[r2SCAN] AuGePd2 (Pnma): volume = 16 Å³/atom
[PBEsol] N5Nb4 (I4/m): volume = 11 Å³/atom; vs experiment: volume 11.28 Å³/atom (diffraction)
[r2SCAN] CsNa2Ba2H5I2 (I4/mmm): volume = 25 Å³/atom
[r²SCANh] Ca7O32RaW8 (C2): volume = 14 Å³/atom